Within DFT (PBE), a sheet of TaSnS4 (remark: without LO-TO splitting) is found to have a maximum zone-center phonon frequency (no LO-TO splitting) of 331 cm^-1.
Within DFT (LDA), ordered Ge₀.₅Si₀.₅O₂ (Cmmm, orthorhombic) (shear strain of +1.5% between the [001] and [010] directions) is found to have a static relative permittivity of 11.8.
Al₅Ga₂As₇ (C2, monoclinic) (+3% biaxial strain parallel to (100)) was studied in DFT (PBE), where its harmonic average of the effective mass of holes over crystal directions equals 0.165 m₀.
MnCaN₂ (P6₃/mmc, hexagonal) (+0.5% biaxial strain parallel to (112̄0)) was studied in PET-OMat-S (machine-learned potential), where its strain energy equals 0.702 meV/atom and its average in-plane stress (tensile positive) equals 2.096 GPa.
Within DFT (PBE), PdCoFe₂ (Amm2, orthorhombic) (cell parameters taken from Fe₂CoNi) is found to have an average nearest-neighbor distance of 2.431 Å and a mean bond length between the Pd site and its 12 nearest neighbours of 2.555 Å.
Within DFT (PBEsol), L12 FeNi3 (Pm-3m) is found to have a volume of 10.6 Å³/atom. When FeNi3 (Pm-3m) is measured, the volume is 11.14 Å³/atom (diffraction).
Within WC, ZnRhY₂ (P4/mmm, tetragonal) is found to have an arithmetic mean of the Voigt and Reuss shear moduli of 33.36 GPa, a polycrystalline Young's modulus (Hill) of 88.93 GPa, an elastic modulus C11 of 124.3 GPa, an elastic modulus C12 of 81.71 GPa, an elastic modulus C13 of 67.31 GPa and an elastic modulus C33 of 119.3 GPa.
Within DFT (r2SCAN), W3Cr3Ga2 (Pmm2) is found to have a DOS within ~0.2 eV of EF of 0.605 states/eV per atom.
ordered Mg₀.₅Zn₀.₅F₂ (Cmmm, orthorhombic) (-0.75% biaxial strain parallel to (001)) was studied in DFT (LDA) (remark: doubtful), where its strain along the (001) plane normal equals 0.656 %.
Within DFT (PBEsol), BiAg₂AsS₄ (C2/m, monoclinic) is found to have a unit cell dimension a of 12.44 Å, a lattice constant b of 3.843 Å, a unit cell dimension c of 6.690 Å, a theoretical density of 6.628 g/cm³, an average nearest-neighbor distance of 2.661 Å and a conventional-cell β of 100.4 degrees.
An isolated sheet of MgSnO₂ (+1% in-plane biaxial strain) was studied in DFT (PBEsol), where its electron effective mass m* equals 0.80 m₀.
Al₂TiLaO₆ (P4/nbm, tetragonal) was studied in DFT (r2SCAN), where its total magnetic moment per atom equals 0.10 Bohr magnetons per atom.
Within DFT (PBEsol), Co₄ZrCaSi₄ (C2/m, monoclinic) (uniaxial [010] strain of -0.75%) is found to have a unit cell dimension a of 10.35 Å, a lattice constant b of 3.758 Å, a unit cell dimension c of 7.568 Å, a theoretical density of 5.809 g/cm³, an average nearest-neighbor distance of 2.352 Å and a shortest Zr–neighbor distance in the first coordination shell of 2.889 Å.
Heusler InCu₂Sc (Fm3̄m, cubic) was studied in DFT (PBE), where its elastic modulus C44 equals 69.83 GPa, its ħω_p (directional average) equals 4.828 eV, its orientationally averaged ρλ figure of merit equals 13.35 10⁻¹⁶ Ω m², its Poisson's ratio νH in the Hill approximation equals 0.299, its polycrystalline longitudinal sound velocity equals 4.664 km/s and its transverse wave speed cT in a polycrystalline solid equals 2.499 km/s.
Within r²SCAN+D3(BJ), an isolated sheet of ScAsSe₂Te (cell parameters taken from ScSbSe₂Te) (remark: doubtful) is found to have a conduction band minimum below the vacuum level of 4.64 eV.
Within DFT (LDA), ordered Sn₀.₂₅Si₀.₂₅Ge₀.₅ (Pmm2, orthorhombic) (under biaxial strain of -3% in the (010) plane, other dimensions fixed) is found to have a theoretical band gap of 0.00 eV.
Within DFT (PBEsol), HfP₂S₆ (Fdd2, orthorhombic) (remark: doubtful) is found to have an electron effective mass m* of 1.69 m₀.
Within hybrid DFT (HSE06), Al₂InScN₄ (I4̄, tetragonal) (uniaxial [001] strain of -2.4%) is found to have a theoretical band gap of 3.79 eV.
Sn3Si2 (Cm) was studied in WC (remark: doubtful: it includes the strain energy of another functional's geometry), where its formation energy per atom equals 0.10 eV atom⁻¹.
Within DFT (PBEsol), Ni (Fm-3m) is found to have a total magnetic moment per atom of 0.63 Bohr magnetons per atom. As measured, it has a saturation moment per atom of 0.606 μB (at absolute zero).
WC-type MoP (under 1.5 GPa) was studied in DFT (PBEsol), where its DOS within ~0.2 eV of EF equals 0.387 states/eV per atom, its mean magnitude of the group velocity on the Fermi surface equals 6.265 10⁵ m/s, its ħω_p (directional average) equals 5.563 eV, its ħω_p,ab equals 5.261 eV, its free-carrier plasma energy in the c direction equals 6.121 eV and its orientationally averaged ρλ figure of merit equals 10.96 10⁻¹⁶ Ω m².
Within DFT (PBE), Heusler InCo₂Fe (remark: doubtful) is found to have a DOS within ~0.2 eV of EF of 0.396 states/eV per atom and a spin polarization P close to the Fermi level of 6.18 %.
HfZn2Al (P4/mmm) was studied in PET-OMat-S (machine-learned potential), where its elastic modulus C44 equals 69.56 GPa, its Poisson's ratio νH in the Hill approximation equals 0.259, its polycrystalline longitudinal sound velocity equals 4.617 km/s, its transverse wave speed cT in a polycrystalline solid equals 2.631 km/s and its Debye temperature from elastic constants equals 341.9 K.
Within PET-OMat-S (machine-learned potential), Al2NP (P3m1) (-3% biaxial strain in the (0001) plane) is found to have a volume of 14.6 Å³/atom.